DFT results

AlCl3 (C2/m), +2% biaxial strain in the (001) plane
functional: PBEsol+D3
atomic volume: 22.0 Å3/atom
experimental value: unstrained AlCl3 (C2/m): volume 22.09 Å³/atom (diffraction)

InGaN2 (P3m1)
functional: PBEsol
atomic volume: 13.4 Å3/atom

Li4Gd7Zn4Si10 (Cmmm)
functional: PBE+U
atomic volume: 18.8 Å3/atom

Ti2Pd3 (Cmcm)
functional: PET-OMAD-S (machine-learned potential)
atomic volume: 15.0 Å3/atom
experimental value: volume 15.33 Å³/atom (diffraction)

ordered Mg$_{0.5}$Cd$_{0.5}$SnSe$_{2}$ (Cmmm), -0.8% uniaxial strain along [001]
functional: SevenNet-l3i5 (machine-learned potential)
atomic volume: 24.9 Å3/atom

Hf1 O5 W1 (I4mm)
functional: r²SCAN
atomic volume: 19.2 Å3/atom

Co2 Mg1 S2 Sn2 (C2/m), -1.5% biaxial strain in the (001) plane
functional: PBE
atomic volume: 17.4 Å3/atom

MoAs (molybdenum monoarsenide) (I4$_{1}$md)
functional: r2SCAN+rVV10
atomic volume: 16.1 Å3/atom

NaGaO$_{2}$ (sodium gallate) (Pna2$_{1}$)
functional: PBEsol
atomic volume: 13.2 Å3/atom
experimental value: volume 13.12 Å³/atom (diffraction)

CsCu2Cl3 (Cmcm), +1.6% biaxial strain in the (001) plane
functional: PBEsol
atomic volume: 26.1 Å3/atom
experimental value: unstrained CsCu2Cl3 (Cmcm): volume 26.35 Å³/atom (diffraction)

Ge4 Si2 Ta3 (C222), +1% uniaxial strain along [001]
functional: r²SCAN
atomic volume: 15.6 Å3/atom

ordered In$_{0.75}$Ga$_{0.25}$N (P3m1)
functional: PET-OMat-S (machine-learned potential)
atomic volume: 15.0 Å3/atom

perovskite thallium manganese fluoride, +0.75% uniaxial strain along [001]
functional: r²SCAN
atomic volume: 15.2 Å3/atom

Cl1 Cu2 F1 (P4/mmm)
functional: PET-MAD-S 1.6 (machine-learned potential)
atomic volume: 13.9 Å3/atom

PbO (Pmn21)
functional: optB88-vdW
atomic volume: 20.7 Å3/atom
experimental value: PbO (P4/nmm): volume 19.84 Å³/atom (diffraction)

WMoS4 (P-3m1), +1% biaxial strain in the (0001) plane
functional: SevenNet-0+D3(BJ) (machine-learned potential)
atomic volume: 17.5 Å3/atom